VAu₂ (P6/mmm), same cell size and shape as NbAu₂; r2SCAN meta-GGA; net magnetic moment: 0.94 μB/atom
Na₃Mn₂BiO₆ (C2/m); PBE0-1/3; net magnetic moment: 0.00 μB/atom
Fe₆SnGe (P4/mmm); r2SCAN meta-GGA; net magnetic moment: 1.98 μB/atom
CrNi₃ (Pmmm), +1.5% equibiaxial strain in (001), other strain components zero; optB86b-vdW; net magnetic moment: 0.04 μB/atom
Na₂FeRuSe₆ (R3̄); HSE06 hybrid DFT (remark: doubtful); net magnetic moment: 0.27 μB/atom
Bi₂FeScO₆ (P4/mmm), same cell size and shape as Bi₂FeAlO₆; AM05; net magnetic moment: 0.13 μB/atom
Lu₂CoCuO₆ (R3̄), same cell size and shape as La₂CoCuO₆; HSE06 hybrid DFT; net magnetic moment: 0.20 μB/atom
VSnNbS₆ (Cm); vdW-DF-cx; net magnetic moment: 0.17 μB/atom
Hf₄Ru₃Co (Pmmm), (001) biaxial strain, ε = -1%; MS0; net magnetic moment: 0.16 μB/atom
CaMgCo2Si2 (P-3m1), at 6 GPa; r2SCAN meta-GGA; net magnetic moment: 0.17 μB/atom
TlNiAlF₆ (P312), (0001) biaxial strain, ε = +3.6%; WC; net magnetic moment: 0.22 μB/atom
CaCoAgSi₂ (I4̄m2); GGA-PBEsol; net magnetic moment: 0.14 μB/atom
FeMn₆Pd (Pmm2); r2SCAN meta-GGA (remark: doubtful); net magnetic moment: 1.11 μB/atom
Sc2MnAgC (P4/mmm), +2.25% shear strain between [001] and [110]; BLYP; net magnetic moment: 0.00 μB/atom
MnPtCo₂ (P4/mmm); r2SCAN meta-GGA; net magnetic moment: 1.93 μB/atom
Mn6RuPd (Pm-3), on the lattice of V6RuPd; GGA-PBEsol; net magnetic moment: 1.50 μB/atom
UPt₂Sn (P6₃/mmc), (0001) biaxial strain, ε = +0.8%; PBEsol+SOC (remark: doubtful); net magnetic moment: 0.14 μB/atom
FeMn₂Pt₃ (P3m1); HSE06 hybrid DFT (remark: not the ground state); net magnetic moment: 2.10 μB/atom
TaMoCo4Al2 (P4/mmm), -1.5% biaxial strain in the (001) plane; r²SCAN+SOC; net magnetic moment: 0.62 μB/atom
Mn₄N (Pm3̄m), (110) biaxial strain, ε = +1.5%; HSE06 hybrid DFT; net magnetic moment: 2.71 μB/atom; vs measured: unstrained Mn4N (Pm-3m): saturation moment per atom 0.228 μB (powder, 77 K, Faraday balance)
Ni₄Co₂AuIn₃ (Pm), +1.5% equibiaxial strain in (001), other strain components zero; GGA-PBEsol; net magnetic moment: 0.42 μB/atom
FePd₃Ni₄ (Immm); vdW-DF2; net magnetic moment: 0.84 μB/atom
BaVMnP₂ (I4̄m2); r2SCAN meta-GGA (remark: doubtful); net magnetic moment: 0.35 μB/atom
Co2Pt5Pd3Si5 (R3m); GGA-PBEsol; net magnetic moment: 0.08 μB/atom